DFT results

- dinickel boride [I4/mcm], ε_biax = +2% in the (001) plane: HSE03 (remark: without LO-TO splitting) highest phonon wavenumber at q = 0 (without LO–TO splitting) 424 cm-1
- ordered Ga₀.₂₅Al₀.₇₅As₀.₇₅Sb₀.₂₅ [P3m1], ε_biax = -1.2% in the (0001) plane: PBEsol strain energy per atom 3.251 meV atom⁻¹, mean in-plane stress (negative in compression) -1.817 GPa
- Na₂BaO₂ [P-3m1]: MACE-MPA-0 (machine-learned potential) lowest optical-branch frequency at the BZ center (negative for an imaginary mode) 100.3 cm-1
- V₂Ru₃Zn [P4/mmm], uniaxially strained by -0.8% along [001]: PET-OMAD-S (machine-learned potential) lowest optical-branch frequency at the BZ center (negative for an imaginary mode) 115.2 cm-1
- ScTaN₂O [Pmc2₁]: HSE06 calculated Eg^dir 3.041 eV, directional harmonic mean hole mass ⟨1/mh*⟩⁻¹ 0.656 m_0
- ordered Cs₀.₅Rb₀.₅YO₂ [P-6m2], in the CsRbLa₂O₄ lattice: PBEsol (remark: without LO-TO splitting) highest phonon wavenumber at q = 0 (without LO–TO splitting) 424 cm-1
- ordered Sn₀.₂₅Si₀.₇₅ [Cm]: CAM-B3LYP average volume per atom 23.3 Å3/atom
- AgCNS [Pnnm]: r2SCAN calculated electronic band gap 2.74 eV [observed: AgCNS (C2/c): band gap 3.4 eV (powder, nanostructure, diffuse reflectance)]
- Ti₂Nb₂N₃ [I4/mmm]: PBEsol elastic constant C33 580.5 GPa, elastic constant C44 136.0 GPa, Poisson's ratio (Hill) 0.255, polycrystalline P-wave velocity 8.446 km s⁻¹, transverse sound velocity vt of the polycrystalline aggregate 4.847 km s⁻¹, θD from elastic constants 718.1 K
- ZrSeTe [C2/m], uniaxially strained by -0.8% along [100]: vdW-DF-cx DOS within ~0.2 eV of EF 0.136 states/eV per atom
- CaCu4In [F-43m], -0.75% uniaxial strain along [001]: v2-sregTM DOS within ~0.2 eV of EF 0.469 states/eV per atom
- NbW₃Ni₂Al₆ [R3m]: PET-OMat-S (machine-learned potential) bulk elastic modulus 171 GPa
- Zr₂N [R-3m]: OFR2 formation energy from the elements -1.35 eV atom⁻¹
- CuGeAsTe [R3m]: PET-MAD-S 1.6 (machine-learned potential) bulk elastic modulus 59 GPa
- CdPb2Se3 [P-3m1]: PBEsol CBM effective mass 0.22 m_0
- CaNiSn [P4/nmm]: PBEsol+DMFT calculated electronic band gap 0.00 eV